With optB86b-vdW, we obtain for SrMg2H6 (space group P4/mmm) (at 8 GPa) a calculated band gap of 2.71 eV.

With HSE12s+SOC, we obtain for AuAl (space group P213) a density of states within about 0.2 eV of the Fermi level of 0.206 states/eV per atom.

Calculations on Y2PdAg (space group Fm-3m, no. 225) with DFT-PBEsol yield a lowest optical phonon at the zone centre (negative if imaginary) of 57.34 cm⁻¹.

Calculations on Sc4AlN5 (space group I4/m) with DFT-PBEsol yield a lowest optical phonon at the zone centre (negative if imaginary) of 111.5 cm⁻¹.

Calculations on LaCdSi (space group Cmcm, no. 63) with r2SCAN-L yield a density of states within about 0.4 eV of the Fermi level of 0.624 states/eV per atom.

Calculations on Ta3WN4 (space group P-6m2, no. 187) with r2SCAN-L yield an energy of formation of -0.99 eV per atom.

With DFT-PBEsol, we obtain for Y2Mn3NiGe4 (space group C222, no. 21) a bulk modulus of 125 GPa.

Calculations on Ba2AuP (space group R3m) with PBEsol on HSE06 bands+SOC yield an electron mobility at 300 K (mean over directions) of 89.94 cm²/(V s), an electron mobility at 300 K (in the basal plane) of 94.23 cm²/(V s) and an electron mobility at 300 K (along c) of 81.38 cm²/(V s).

Calculations on MnFe2Al (space group Fm-3m) (on the lattice of MnFe2Ga) with hybrid DFT (HSE06) yield a net moment of 2.53 μB per atom. Experimentally, unstrained MnFe2Al (Fm-3m) has a saturation moment per atom of 0.295 μB (spontaneous magnetisation).

Calculations on La5C (space group R-3m, no. 166) with DFT (r2SCAN) (remark: without LO-TO splitting) yield a top optical phonon of 340 cm⁻¹.

Calculations on In3AlP2N2 (space group Cmm2, no. 35) with DFT (LDA) yield an energy of formation of -0.27 eV per atom.

Calculations on CoAl5 (space group P4/mmm, no. 123) with EAM (force field) yield an elastic constant C44 of 38.94 GPa, a Poisson's ratio (Hill average) of 0.319, a longitudinal speed of sound in a polycrystal of 6.087 km/s, a transverse speed of sound in a polycrystal of 3.138 km/s and an elastic Debye temperature of 418.1 K.

Calculations on Ti3Mo2 (space group R-3m, no. 166) with DFT (r2SCAN) yield an energy of formation of -0.11 eV per atom.

With SCAN, we obtain for Ba2CdSeO6 (space group Fm-3m, no. 225) a mean electron mass of 0.18 electron masses.

With DFT (r2SCAN), we obtain for In4Al2AsSb5 (space group P3m1, no. 156) (-2% isotropic strain within the (0001) plane) (remark: doubtful: the gap is so narrow that the bands may be crossed or inverted) a calculated band gap of 0.03 eV.

Calculations on Cs2SeF2Cl4 (space group I4/mmm, no. 139) with DFT (r2SCAN) yield a lowest optical phonon at the zone centre (negative if imaginary) of -28.01 cm⁻¹, a mean electronic relative permittivity of 2.881, a long-wavelength refractive index (mean over directions) of 1.697 and a birefringence (extraordinary less ordinary index) of -0.202.